Simulation summary

LDA gives Zr2WTaC4 (P2/m) a N(E) within ~0.2 eV of E_F of 0.302 states/eV per atom.

r2SCAN predicts that Zn4Sc3Y (P4/mmm) has a N(E) within ~0.2 eV of E_F of 0.833 states/eV per atom.

As measured, unstrained Co2MnGe (Fm-3m) has an ordered moment of 3.25 μB (for Mn, XMCD). r2SCAN predicts that L21 Co2MnGe (uniaxial [111] strain of -0.8%) has a N(E) within ~0.2 eV of E_F of 0.319 states/eV per atom, a mean Fermi speed of 5.381 10⁵ m/s, a spin polarization near E_F of 79.46 %, a maximum atom-resolved spin moment of 3.236 μ_B, a strain energy per atom of 0.827 meV atom⁻¹ and an axial stress under uniaxial loading (tensile positive) of -2.941 GPa.

PBEsol predicts that ZrVNbN3 (P3m1) has a N(E) within ~0.2 eV of E_F of 0.583 states/eV per atom, an arithmetic mean of the Voigt and Reuss shear moduli of 147.2 GPa, an E_VRH of 380.6 GPa, a C11 of 480.4 GPa, a C12 of 190.2 GPa and a C13 of 242.1 GPa.

PBEsol gives GaIrMg (I4mm) ((001) in-plane biaxial strain of +1%) a N(E) within ~0.2 eV of E_F of 0.446 states/eV per atom, a mean Fermi speed of 3.457 10⁵ m/s, a strain energy per atom of 2.037 meV atom⁻¹ and a mean in-plane stress σ_∥ (positive = tensile) of 1.961 GPa.

r2SCAN gives Ba2ZnCd (P4/mmm) a N(E) within ~0.2 eV of E_F of 0.747 states/eV per atom, a mean Fermi speed of 5.496 10⁵ m/s, a direction-averaged ω_p of 4.594 eV, an in-plane Drude plasma frequency of 4.554 eV, a c-axis Drude plasma frequency of 4.674 eV and a resistivity–mean free path product in the basal plane of 15.97 10⁻¹⁶ Ω m².

r2SCAN predicts that infinite-layer CuSrO2 (uniaxial [110] strain of +2.4%) has a N(E) within ~0.2 eV of E_F of 0.179 states/eV per atom, a mean Fermi speed of 6.772 10⁵ m/s, a direction-averaged ω_p of 4.083 eV, a ρ × λ (directional average) of 20.59 10⁻¹⁶ Ω m², a strain energy per atom of 6.154 meV atom⁻¹ and an axial stress under uniaxial loading (tensile positive) of 6.247 GPa.

LDA predicts that SnSi3Ge4 (P3m1) (at 1.5 GPa) has a N(E) within ~0.2 eV of E_F of 0.108 states/eV per atom.